## barium copper silver oxide Ba3Cu2AgO6 [C2/m]
DFT-PBEsol results
average volume per atom: 15 Å³ per atom

## intermetallic Sc2NiAg [Fm-3m]
OFR2 results
average volume per atom: 17 Å³ per atom

## VZrCN [P4/nmm]
DFT-r2SCAN results
average volume per atom: 11 Å³ per atom

## Sr6ZrO8 [Fm-3m], +4.5% uniaxial strain along [111]
rigid-ion Morse (force field) results
average volume per atom: 18 Å³ per atom

## barium manganese antimonide BaMn2Sb2 [I4/mmm], uniaxial strain ∥ [100]: +3%
HSE12s results
remark: not the ground state; doubtful
average volume per atom: 31 Å³ per atom

## ordered Cs1.5K0.5AuAs0.5P0.5 [Pm], under biaxial strain of -1% in the (001) plane
PET-OMat-S (machine-learned potential) results
average volume per atom: 36 Å³ per atom

## delafossite AgAlO2 [R-3m], under biaxial strain of +2.4% in the (10-10) plane
PET-OMAD-S (machine-learned potential) results
average volume per atom: 11 Å³ per atom
lab value: unstrained AgAlO2 (P63/mmc): volume = 11.09 Å³/atom (diffraction)

## tungsten hydride WH [P63/mmc]
r²SCAN-L results
average volume per atom: 9 Å³ per atom

## TaZrCN [R3m]
DFT-HSE06 results
average volume per atom: 12 Å³ per atom

## intermetallic YTiAg4 [Cmmm]
SCAN results
average volume per atom: 19 Å³ per atom

## AgBO2 [I-42d]
MACE-MPA-0 (machine-learned potential) results
average volume per atom: 10 Å³ per atom

## ordered Ba0.5Sr0.5Te [R-3m]
optB86b-vdW results
average volume per atom: 40 Å³ per atom